{"compound": "MgAs2", "space_group": "P21/m", "method": "r2SCAN meta-GGA", "remark": "without LO-TO splitting", "highest Γ-point phonon frequency [cm^-1]": 258}
{"compound": "Cd3MoN4", "space_group": "Pmn21", "method": "r2SCAN meta-GGA", "ΔE_f [eV per atom]": -0.05}
{"compound": "Rb2TeO2F4", "space_group": "I4/m", "system": "-1.6% uniaxial strain along [001]", "method": "DFT-LDA", "average volume per atom [A^3/atom]": 16.2}
{"compound": "β-SrHN", "method": "vdW-DF-cx", "average volume per atom [A^3/atom]": 13.6}
{"compound": "YNiO3", "space_group": "R-3c", "system": "on the lattice of LaNiO3", "method": "PBEsol+U", "calculated electronic band gap [eV]": 0.00}
{"compound": "D019 MoCo3", "expt.": "formation enthalpy = -21.2 kJ/mol, or -0.05493 eV/atom (298 K, solid-electrolyte emf data)", "method": "SevenNet-0 (machine-learned potential)", "ΔE_f [eV per atom]": -0.12}
{"compound": "ordered VI0.25Br1.75", "space_group": "P3m1", "method": "DFT-LDA", "remark": "not the ground state", "CBM effective mass [m₀]": 0.97}
{"compound": "ScCd2BiO6", "space_group": "R3", "method": "SevenNet-0 (machine-learned potential)", "stiffness matrix element C44 [GPa]": 55.14, "Poisson's ratio from the Hill-averaged bulk and shear moduli": 0.325, "polycrystalline longitudinal sound velocity [km s⁻¹]": 5.345, "S-wave velocity of the polycrystalline material [km s⁻¹]": 2.722, "Debye temperature (elastic) [K]": 381.4}
{"compound": "Ti4WC4", "space_group": "I4/m", "method": "HSE06 hybrid DFT", "ΔE_f [eV per atom]": -0.84}
{"compound": "HfMn2O6", "space_group": "P-31m", "method": "r2SCAN meta-GGA", "remark": "not the ground state", "direction-averaged hole mass m_h (harmonic mean) [m₀]": 1.568, "max. atomic spin moment m_s [μ_B]": 2.608}
{"compound": "Sr2GeO4", "space_group": "Ama2", "method": "r2SCAN meta-GGA", "total energy with respect to the P21/c structure [meV per atom]": 57.79}
{"compound": "Cd3InGa2Sb3S3", "space_group": "Cm", "method": "GGA-PBEsol", "ΔE_f [eV per atom]": -0.35}
{"compound": "PbCu2O3", "space_group": "Cmmm", "method": "r2SCAN+rVV10", "density of states N(E) averaged over approximately E_F ± 0.2 eV [states/eV per atom]": 0.322}
{"compound": "MgCdSSe", "space_group": "R3m", "method": "r2SCAN meta-GGA", "ΔE_f [eV per atom]": -1.17}
{"compound": "In3Ga3Sb2P4", "space_group": "Cm", "system": "+1.6% biaxial strain in the (001) plane, other dimensions held", "method": "CHGNet 0.3.0+D3(BJ) (machine-learned potential)", "remark": "without LO-TO splitting", "highest Γ-point phonon frequency [cm^-1]": 247}
{"compound": "Y2CuZnP2O2", "space_group": "P-4m2", "method": "GGA-PBEsol", "average volume per atom [A^3/atom]": 15.4}
{"compound": "Na3H2F", "space_group": "I4/mmm", "method": "DFT-LDA", "average volume per atom [A^3/atom]": 12.3}
{"compound": "Ga2AlN3", "space_group": "I-4m2", "system": "+1.6% uniaxial strain along [110], other dimensions held", "method": "HSE06+BSE", "RI at 589 nm (incl. excitons)": 2.360}
{"compound": "KHgBiF6", "space_group": "P-6", "method": "SevenNet-l3i5 (machine-learned potential)", "ΔE_f [eV per atom]": -2.23}
{"compound": "W3Ge4", "space_group": "I4/mmm", "method": "GGA-PBEsol", "lowest ω_opt(Γ) (< 0 if imaginary) [cm^-1]": 108.6}
{"compound": "Al6PAs5", "space_group": "P-4m2", "system": "at 1 GPa", "method": "GW (G0W0 from r2SCAN)", "calculated E_g^dir [eV]": 2.221}
{"compound": "BaSrSe2O6", "space_group": "R-3", "system": "+1.5% uniaxial strain along [1-100], other dimensions held", "method": "r2SCAN meta-GGA", "ΔE vs. the undeformed cell [meV per atom]": 1.219, "uniaxial stress (tension positive) [GPa]": 1.426}
{"compound": "Ruddlesden-Popper Ba2SnO4", "space_group": "I4/mmm", "system": "-0.8% biaxial strain in the (001) plane", "method": "r2SCAN meta-GGA", "lowest ω_opt(Γ) (< 0 if imaginary) [cm^-1]": 92.85, "average ε_∞": 3.987, "zero-frequency electronic refractive index (directional average)": 1.997, "extraordinary minus ordinary refractive index": 0.025}
{"compound": "NbVFe", "space_group": "Imma", "method": "GGA-PBEsol", "density of states N(E) averaged over approximately E_F ± 0.2 eV [states/eV per atom]": 1.299}
{"compound": "Ca2Mg2AsSe2Cl", "space_group": "Imm2", "method": "GGA-PBEsol", "CBM effective mass [m₀]": 0.21}
{"compound": "Zn2AsN3", "space_group": "Cmc21", "method": "r2SCAN meta-GGA", "calculated electronic band gap [eV]": 1.94}
{"compound": "ZrAlC", "space_group": "P4/nmm", "method": "WC", "remark": "doubtful: it includes the strain energy of another functional's geometry", "ΔE_f [eV per atom]": -0.59}
{"compound": "TiAgZn2", "space_group": "Fm-3m", "system": "on the lattice of ZrAgZn2", "method": "HSE06 hybrid DFT", "calculated electronic band gap [eV]": 0.00}
{"compound": "MnW2Co3Pt3Ni3", "space_group": "P-1", "method": "MACE-MPA-0 (machine-learned potential)", "average volume per atom [A^3/atom]": 13.1}
{"compound": "AgTaF6", "space_group": "R-3m", "method": "rSCAN", "calculated E_g^dir [eV]": 4.156}
{"compound": "La2Au", "space_group": "Immm", "method": "rev-vdW-DF2", "remark": "doubtful: it includes the strain energy of another functional's geometry", "ΔE_f [eV per atom]": -0.38}
{"compound": "rock-salt ScP", "space_group": "Fm-3m", "expt.": "volume = 18.74 Å³/atom (diffraction)", "method": "GGA-PBEsol", "average volume per atom [A^3/atom]": 18.1}